Simulation summary

At the r²SCAN level, BaCaMgWN4 (P2_1/c) shows a κ_ph,a (300 K, r2SCAN BTE) of 3.13 W/(m K), a BTE-calculated b-direction phonon thermal conductivity κ_ph at room temperature in r2SCAN of 4.97 W/(m K), a lattice thermal conductivity κ_L in the c direction at room temperature from the phonon BTE with the r2SCAN functional of 3.60 W/(m K), a Λ at κ_cum/κ_L = 0.5 (r2SCAN phonon BTE, 300 K) of 32.3 nm, a r2SCAN-BTE orientationally averaged lattice thermal conductivity at room temperature in the isotopically pure limit of 3.90 W/(m K) and a four-phonon scattering rate of heat-carrying phonons normalized to their total rate at room temperature (Boltzmann equation, r2SCAN functional) of 7.4 %.

According to r²SCAN, ordered TaGe0.25Si1.75 (P3_212) has a density of 9.41 g cm⁻³, an energy relative to competing phases of 22 meV/atom, a cohesive energy (E_coh) of 6.12 eV atom⁻¹ and a N(E_F) of 0.31 per eV per atom.

At the r²SCAN level, Mn2Si (P-62m) shows a largest site-resolved magnetic moment of 3.25 μ_B, a μ_0M_s of 1.79 T, an unsigned degree of spin polarisation at E_F of 35 % and an energy change from FM to the most stable non-FM ordering of 84.7 meV per magnetic atom.

At the r²SCAN+rVV10 level, Bi2In2Se5 (P-3m1) shows a ΔH_f of -0.48 eV atom⁻¹.

At the r²SCAN level, NiBe5 (F-43m) shows a bulk elastic modulus of 149 GPa.

At the r²SCAN level, Sn3Ge (P2/c) shows a ΔH_f of 0.05 eV atom⁻¹.

According to r²SCAN with independent particles and HSE06's gap, where absorption reaches 1 per μm, Ti2PoO6 (Pbcn) (gap: HSE06, wavelength: 589, thickness: 500) (remark: by direct transitions alone, 0.16 eV above the indirect gap) has an E(α = 1 μm⁻¹) of 4.06 eV.

At the r²SCAN level, MgTaN2 (I4_1/amd) shows a smallest eigenvalue of the plasma frequency tensor of 2.89 eV, an E_p,mid/E_p,max of the three principal plasma energies of 1, a planar-surface α_s of 43 %, a T_vis (daylight, 10 nm thick film) of 70 %, a Q_LSP (−ε′/ε″) at 633 nm of 0.00 and a reflectivity at 633 nm of 67 %.

According to r²SCAN, the (10-12) surface of Mo2SiAs (P-6m2) has a surface energy of 1.99 J/m2.

At the Boltzmann equation in PET-MAD, on a structure that the potential relaxed and DFT didn't level, hexagonal Y2O2S (P-3m1) (temperature: 300) shows a mean phonon thermal conductivity κ_ph at room temperature from the Peierls-Boltzmann equation with a learned interatomic potential of 13.92 W/(m K), a MLIP-BTE lattice thermal conductivity κ_L in the best-conducting direction at room temperature of 15.44 W/(m K), a lattice thermal conductivity along the least conductive direction at room temperature (BTE, machine-learned potential) of 10.89 W/(m K), a lattice thermal conductivity anisotropy ratio κ_max/κ_min at room temperature (BTE, machine-learned potential) of 1.42, a Tr(κ_L)/3 of the isotope-pure crystal at room temperature from the phonon Boltzmann equation with an ML interatomic potential of 13.99 W/(m K) and a mode-averaged relative phonon linewidth ⟨Γ/ω⟩ (MLFF + BTE, 300 K) of 1.16 %.

According to r²SCAN, the (101) surface plane of FeZn (P4/mmm) has a surface energy of 1.75 J/m2.

At the r²SCAN level, ZrRuRhAl (P6_3mc) shows a density of 8.15 g cm⁻³, an energy relative to competing phases of 343 meV/atom, a cohesive energy (E_coh) of 5.88 eV atom⁻¹ and a N(E_F) of 1.16 per eV per atom.

According to HSE06, Zn4B6O13 (I-43m) has a calculated smallest direct gap of 5.66 eV. Measurements on it find a band gap of 5.82 eV (powder, absorption spectroscopy).

According to HSE06, Na2Ca(O2)2 (Immm) has a calculated smallest direct gap of 3.95 eV.

At the r²SCAN, from the optical spectrum level, Sr3LaGe4O12 (Im-3m) shows a plasma frequency ω_p of the free electrons of 3.41 eV.

At the r²SCAN+rVV10 level, NaSiAsS (Amm2) shows a volume per atom of 21.4 Å³/atom.

According to r²SCAN, Mg3GeSe4 (Cmmm) has a ΔH_f of -1.10 eV atom⁻¹.

According to Boltzmann equation in r²SCAN+rVV10, ordered W0.5Mo0.5S2 (Pmmn) (temperature: 300) (remark: relaxed again to a volume 8% larger than its try's) has a κ_l,avg (300 K, phonon BTE, r2SCAN) of 58.64 W/(m K), a lattice thermal conductivity along the least conductive direction at room temperature (dispersion-corrected r2SCAN) of 2.96 W/(m K), a max-to-min anisotropy ratio of the phonon thermal conductivity at room temperature from r²SCAN BTE calculations of 33.66, a mean relative phonon linewidth at room temperature (dispersion-corrected r2SCAN) of 0.2 % and an off-diagonal fraction κ_OD/κ_L at room temperature (BTE, r2SCAN) of 0.08 %.

At the r²SCAN level, strontium tellurite (SrTeO3) (C2/m) (temperature: 300, grain: 20) shows a four-phonon scattering rate of heat-carrying phonons normalized to their total rate at room temperature (Boltzmann equation, r2SCAN functional) of 15.0 % and a Λ at κ_cum/κ_L = 0.5 (r2SCAN phonon BTE, 300 K) of 25.3 nm.

According to r²SCAN, AgCdZn2 (Cmcm) has a spin polarization of the current (negative for minority spin) of 0.00 %, a lowest intraband plasma frequency over all polarization directions of 8.10 eV, an ω_p (maximum over directions) of 8.46 eV, a resistivity × mean free path (ρλ) of 10.3 10⁻¹⁶ Ω m², a best-axis resistivity scaling figure of merit ρ_0 × λ of 9.9 10⁻¹⁶ Ω m² and a (ρλ)_max (worst axis) of 10.9 10⁻¹⁶ Ω m².

At the HSE06 level, Cs4SnO4 (P2_1/c) shows a calculated smallest direct gap of 3.95 eV and a calculated fundamental gap including spin–orbit effects of 3.94 eV.

According to r²SCAN+rVV10, Cs3P7 (R3) has a net magnetic moment μ of 0.00 Bohr magnetons per atom.

According to HSE06, CsKIn2Sb8 (C2) has a calculated bandgap energy of 1.59 eV.

According to r²SCAN, NbSiB (Pmmm) has an electrical resistivity of a square nanowire 8 nm wide at room temperature (r2SCAN, with any SOC correction) of 26.5 μΩ cm, an electron Drude lifetime τ_D at room temperature from r2SCAN, with spin–orbit correction if any of 22.4 fs, a phonon-limited resistivity at 77 K from the Ziman formula (r2SCAN, including any spin-orbit correction) of 1.17 μΩ cm, a r2SCAN plasma energy including any spin-orbit correction of 3.56 eV, a phonon-limited TCR at room temperature (r2SCAN, including any SOC correction) of 0.448 % per K and a ratio of the resistivity along the least conductive direction to that along the most conductive of 2.51.